formula  space group  case  measured  theory  remark  result
tetragonal Cs2 Se4 W1  I4_1/a  -  -  r2SCAN  -  density 3.18 g/cm³; energy above competing phases 58 meV/atom; cohesive energy 3.78 eV/atom
monoclinic Br1 F1 Hg4 O2  C2  -  -  HSE06  -  calculated band gap 1.81 eV
orthorhombic B2 Pt1 Rh5  Pmn2_1  -  -  r2SCAN  -  volume 12.1 Å³/atom
triclinic Cd2 K11 Sb5  P-1  -  -  r2SCAN+rVV10  -  volume 37.9 Å³/atom
orthorhombic S7 Si2 Zn3  C222_1  -  -  r2SCAN  -  volume 20.8 Å³/atom
tetragonal Ca1 Cd1 F4  P4/mmm  -  -  r2SCAN  -  volume 13.2 Å³/atom
orthorhombic La1 Rh1 Sn2  Cmcm  -  -  PBE  -  density 8.29 g/cm³; energy above competing phases 14 meV/atom; cohesive energy 4.83 eV/atom; states at Fermi level 0.40 per eV per atom
orthorhombic F2 Li1 Lu1 O1  Pca2_1  -  -  r2SCAN  -  calculated band gap 5.46 eV
orthorhombic Cr1 F1 O1  Pmmn  -  -  r2SCAN+rVV10  -  calculated least direct gap 2.03 eV
rhombohedral La2 O5 Th1  R-3m  -  -  r2SCAN  -  electronic permittivity by r2SCAN 4.47
orthorhombic Cs3 Pd1 Sb1  Cmcm  -  -  HSE06  -  calculated band gap 0.00 eV
hexagonal F2 Pb1  P6_3/mmc  -  F2 Pb1 (phase not stated): formation enthalpy -677 kJ/mol (298.15 K)  r2SCANh  -  formation energy -2.45 eV/atom
hexagonal Co1 Ni4 Re1  P-6  -  -  r2SCAN  -  density 11.92 g/cm³; cohesive energy 5.08 eV/atom; states at Fermi level 0.89 per eV per atom
cubic Au1 Cs1  Fm-3m  -  -  PBE  -  formation energy -0.31 eV/atom
orthorhombic K1 Nb3 O8  Cmcm  compare: mixture  volume 14.91 Å³/atom (diffraction)  RPBE  -  volume in RPBE 16.31 Å³ per atom; formation energy in RPBE -2.514 eV per atom
triclinic Cu4 Gd4 K7 Mo8 O40  P1  -  -  r2SCAN  the magnetic order is undecided  magnetisation 0.34 T; size of the spin polarisation at Fermi level 99 %